Computed values

Calculations on GeNi₂Si [P4/nmm] (biaxially strained by +3% in the (001) plane) with DFT-r2SCAN yield an average DOS within approximately ±0.2 eV of the Fermi level of 0.303 states/eV per atom and a half-trace of the in-plane stress tensor (compression negative) of 6.598 GPa.

Calculations on C₁₆H₁₁BrO [P2₁/c] (under 1.5 GPa pressure) with HSE06+D3 yield an a-axis length of 8.860 angstrom, a length of lattice vector b of 7.864 angstrom, a cell length c of 17.06 angstrom, a density of 1.791 g/cm3, an average nearest-neighbour interatomic distance of 1.175 angstrom and a minimum first-shell coordination distance d_min of O of 1.214 angstrom.

With MN12-SX, we obtain for NNbO₂Sr [P4/mmm] a computed band-gap energy of 1.45 eV. In experiments on NNbO2Sr (alloy, I4/mcm), the band gap is 1.9 eV (optical absorption edge).

Calculations on Ti4NiGaN2 [P-6m2] (-1.5% uniaxial strain along [1-100], other dimensions held) with DFT-r2SCAN yield an average DOS within approximately ±0.2 eV of the Fermi level of 0.659 states/eV per atom, an E_strain of 2.753 meV per atom and a σ_uniaxial (tensile > 0) of -4.760 GPa.

Calculations on Ti2Al2C3 [C2/m] with DFT-PBEsol yield a volume per atom of 11.2 Å3/atom.

With DFT-r2SCAN, we obtain for intermetallic Fe₂Ir [Cmcm] (remark: not the ground state) an average DOS within approximately ±0.2 eV of the Fermi level of 1.515 states/eV per atom, a spin polarisation near the Fermi level of -13.82 % and a largest single-site spin moment (m_max) of 2.606 Bohr magnetons.

With DFT-PBEsol, we obtain for the gallium aluminum nitride Ga₃Al₅N₈ [P1] (P1 ordered phase, 50% dissimilar pairs) a ΔH_f of -1.18 eV atom⁻¹.

With MGGAC, we obtain for LaOScSe₂ [P4/nmm] (with the lattice vectors of LaInOSe₂) a CBM effective mass of 0.55 mₑ.

With DFT-HSE06, we obtain for intermetallic Pd₂Sn₃ [P6₃/mmc] (biaxially strained by -4.5% in the (101̄0) plane) an average DOS within approximately ±0.2 eV of the Fermi level of 0.255 states/eV per atom, an E_strain of 34.53 meV per atom and a half-trace of the in-plane stress tensor (compression negative) of -5.771 GPa.

Calculations on intermetallic PdAgZnIn [F4̄3m] with DFT-r2SCAN yield a computed band-gap energy of 0.00 eV.

Calculations on Mg2Zr2Pt3 [R-3m] with RPA@r2SCAN yield a ΔH_f of -0.88 eV atom⁻¹.

Calculations on Al₆N₂P₃Sb [Pm] with OFR2 yield an optical reflectivity at a wavelength of 589 nm of 28.40 %, an index of refraction at 589 nm of 3.226, a k (589 nm) of 0.407, an index of refraction at 193 nm of 1.897 and a k (193 nm) of 2.501.

Calculations on CoNiGeSi [Pm] (+1% biaxial strain in the (001) plane) with DFT-r2SCAN yield a volume per atom of 12.5 Å3/atom.

Calculations on the sodium iron bismuth oxide NaFe₂BiO₆ [R3] (NM calculation) with LAK (remark: doubtful: it includes the strain energy of another functional's geometry) yield an energy difference E − E(FM start) of 1746 meV per Fe atom.

Calculations on Mg₆SeTe₅ [C2/m] (-2.4% [010] uniaxial strain) with DFT-r2SCAN yield a directionally averaged hole effective mass (harmonic mean) of 0.362 mₑ, an E_strain of 4.192 meV per atom and a σ_uniaxial (tensile > 0) of -2.249 GPa.

With PET-OMAD-S+D3(BJ) (machine-learned potential), we obtain for AgAuCl4 [C2/m] (+4.5% uniaxial strain along [001], other dimensions held) an E_strain of 7.020 meV per atom and a σ_uniaxial (tensile > 0) of 1.876 GPa.